Computed values

When Ta₂W₂Cu [No. 139] is calculated with r²SCAN (remark: without LO-TO splitting), the highest zone-center phonon frequency is 202 cm⁻¹.
When cadmium gallate (CdGa₂O₄) [No. 111] is calculated with GFN1-xTB (tight binding), the shear modulus (Hill average) is 19.12 GPa, the Young's modulus (Hill average) is 49.61 GPa, the elastic constant C11 is 85.09 GPa, the elastic constant C12 is 47.31 GPa, the elastic constant C13 is 25.97 GPa and the elastic constant C33 is 39.64 GPa.
When RbZnAs [No. 194] (keeping the KZnAs lattice) is calculated with HSE, the calculated smallest direct gap is 1.263 eV.
We ran HISS on MgHg₄STe₄ [No. 44] ([001] axis strained uniaxially by -3%) and found that its calculated band gap is 0.7 eV.
We ran r²SCAN+D3(BJ) on K₂NaAuO [No. 123] and found that its calculated band gap is 1.0 eV.
When CrAu8 [I4/mmm] is calculated with PBEsol+SOC, the net magnetic moment is 0.5 μB per atom.
When Sr₂MnI₆ [No. 162] is calculated with LDA, the calculated band gap is 1.6 eV.
When ordered GaAs₀.₈Sb₀.₂ [No. 44] is calculated with PET-OMAD-S (machine-learned potential) (remark: without LO-TO splitting), the highest zone-center phonon frequency is 255 cm⁻¹.
When Ca2Ni3P4 [P-4m2] is calculated with HSE, the calculated band gap is 0.0 eV.
We ran r²SCAN on BAlAs₂ [No. 25] (+3% biaxial strain in (001), no Poisson relaxation) and found that its lowest optical phonon at the zone centre (negative if imaginary) is 85.46 cm⁻¹.
When Ru2Co [P63/mmc] is calculated with r²SCAN, the net magnetic moment is 0.7 μB per atom.
We ran r²SCAN+D3(BJ) on CaSc₂ZrO₆ [No. 146] and found that its volume is 12 Å³ per atom.
We ran GGA-PBEsol on lithium indium telluride (LiInTe₂) [No. 164] (P = 4 GPa) (remark: doubtful: the gap is so narrow that the bands may be crossed or inverted) and found that its calculated band gap is 0.1 eV. In the lab, LiInTe2 (tetragonal, I-42d) at ambient pressure shows a band gap of 1.5 eV (direct).
We ran HSE on Lu6CoRhNi4 [I4/mmm] and found that its net magnetic moment is 0.3 μB per atom.
When α-AgGaO2 [R-3m] is calculated with rMS-RPBEl, the volume is 12 Å³ per atom. Measurements on AgGaO2 (Pna21) find a volume of 13.59 Å³/atom (293 K, diffraction).
When VMo [No. 129] (4/4 superlattice) is calculated with HSE, the formation energy is -0.1 eV per atom.